Simulation summary

TiReS2Se2 (space group Pm) (-1% biaxial strain in the (001) plane) was studied in PBE+D3(BJ), where its calculated bandgap equals 0.0 eV.
Cu3Au-type CrPt3 was studied in optB88-vdW (remark: without LO-TO splitting), where its highest phonon wavenumber at q = 0 (without LO–TO splitting) equals 190 1/cm.
Sr2PdAu3Ge4 (space group Ibam) (Ibam order with 50% unlike pairs) was studied in DFT (PBEsol), where its average DOS within approximately ±0.4 eV of the Fermi level equals 0.391 states/eV per atom and its total-energy difference E − E(ordered C222) equals 0.207 meV atom⁻¹.
Within DFT (PBE), AuTe2Cl (space group Cmcm) (+1% uniaxial strain along [100]) is found to have a longest Cl bond length in the first coordination shell of 3.671 Å and an avg. transverse strain ε_T of -0.305 %.
Zn3CdSn2O8 (space group Pm) (-1.2% uniaxial strain along [001]) was studied in DFT (PBEsol), where its calculated bandgap equals 0.7 eV.
VWC2 (space group Pmm2) was studied in AM05, where its average DOS within approximately ±0.2 eV of the Fermi level equals 0.749 states/eV per atom and its average Fermi velocity equals 2.967 10⁵ m/s.
Within SCAN, B2 CdAu (space group Pm-3m) (remark: doubtful) is found to have an average Fermi velocity of 15.65 10⁵ m/s.
Within HSE06@PBE, cubic BaSnO3 (+1% uniaxial strain along [001], other dimensions held) is found to have a calculated min. direct gap of 2.810 eV. Experimentally, unstrained BaSnO3 (cubic perovskite, Pm-3m) has a smallest direct gap of 3.57 eV (single crystal, 300 K, STEM-EELS).
Within PET-OMat-S (machine-learned potential), Li4NiHg2Sn (space group R3m) is found to have a K_0 of 48 GPa.
wurtzite InSb (+0.75% uniaxial strain along [1-100]) was studied in r2SCAN meta-GGA, where its energy difference ΔE with respect to the unstrained lattice equals 0.364 meV atom⁻¹ and its uniaxial stress σ (positive in tension) equals 0.439 GPa.
3C-SiC (space group F-43m) (at 4 GPa) was studied in B3PW91, where its calculated min. direct gap equals 6.216 eV. Experiment gives SiC (3C, F-43m) at ambient pressure a smallest direct gap of 6.0 eV (298 K).
Re2MoO9 (space group P4/mmm) (-1% uniaxial strain along [110]) was studied in MACE-MPA-0 (machine-learned potential), where its energy difference ΔE with respect to the unstrained lattice equals 0.833 meV atom⁻¹ and its uniaxial stress σ (positive in tension) equals -1.923 GPa.
Within DFT-LDA, a two-dimensional crystal of SnGeSb4Te8 is found to have an orientationally averaged effective hole mass (harmonic average) of 0.345 m_0.
Within PBE0@PBE, a two-dimensional crystal of BiSbSeTe2 (+3% biaxial strain in its plane) is found to have a calculated bandgap of 1.4 eV.
ZrSi3C2Ge2 (space group R3m) (at 4 GPa) was studied in DFT (PBEsol), where its ΔV/V_0 equals -3.133 %.
Within DFT (PBEsol), GaAl3N4 (space group Cm) (+0.5% biaxial strain in the (001) plane) is found to have an effective mass of electrons of 0.27 m_0.